First-principles data

Ga6P5As(100) slab (C2), thickness t = 17.6 Å by DFT (PBE) -> mean distance to the nearest neighbour 2.379 Å, distance between the film's outermost nuclei 16.12 Å, shortest distance between two atoms 2.349 Å
Ti4O5 (I4/m) by r2SCAN+D3(BJ)-ATM -> volume 9.9 Å³/atom
Na2S (Fm-3m), (110) surface, 15.8 Å film by PBE+D3(BJ) (remark: doubtful: it includes the strain energy of another functional's geometry) -> surface energy 0.61 J/m2
Y3C2I(11-20) slab (P-3m1), thickness t = 5.6 Å by HSEsol -> electron affinity 2.94 eV
In2PBr (Pmn21) by r2SCAN meta-GGA -> hole mass (harmonic mean over directions) 0.424 m_e
K2Bi2SnS6 (P-31m) by DFT-LDA -> volume 26.3 Å³/atom
B-tantalum pentoxide (C2/c) by HSEsol -> calculated smallest direct gap 4.776 eV; vs measured: Ta2O5 (Amm2): band gap = 4.0 eV (powder, diffuse reflectance)
HgZnS2 (Cm) by DFT (PBEsol) -> bulk modulus 70 GPa
Ta2NbC3 (P-3m1) by DFT-LDA -> calculated band gap 0.00 eV
GeSi5(010) slab (Imm2), d_slab = 11.6 Å, hydrogen termination by DFT (PBEsol) -> distance between the film's outermost nuclei other than H 9.677 Å, shortest distance between two atoms other than H 2.346 Å
MgPb3I8 (P2/m), nanosheet, 2L by PBE0@PBE -> electron affinity 3.02 eV
calcium magnesium silicide(001) slab (Pnma), thickness t = 12.4 Å by DFT (PBE) -> electron affinity 2.52 eV